Calculated properties

crystal  symmetry  system  lab value  theory  volume [Å³ per atom]
Hf7Mo  P4/mmm  -  -  DFT (PBEsol)  20.7
YGaSnSi  P4/mmm, No. 123  +3% biaxial strain in the (110) plane  -  HISS  21.9
ordered Zn0.2Hg0.8Se0.4Te0.6  C2/m, No. 12  -  -  DFT (PBEsol)  24.7
K5AuCl4  C2/m  -  -  PET-OMAD-S+D3(BJ) (machine-learned potential)  29.6
NbW2Mo4  C2/m, No. 12  at 4 GPa  -  DFT (r2SCAN)  15.8
Pb3Nb2ZrO9  P-3m1, No. 164  -  -  DFT (r2SCAN)  13.7
TaMoSi2C4  P3m1, No. 156  -  -  vdW-DF3-opt1  11.8
Tl2BiO5  C2/c, No. 15  -  -  DFT (r2SCAN)  15.3
C12H8AgN5O3  C2, No. 5  -  volume 11.46 Å³/atom (293 K, diffraction)  rVV10  10.8
gamma-GaSe  -  -  GaSe (P63/mmc): volume 24.13 Å³/atom (diffraction)  r2SCAN+D3(BJ)  24.5
Ti6InBi  Pm-3  -  -  DFT (r2SCAN)  18.3
Ba2Se3  P-1  -  -  DFT (r2SCAN)  34.3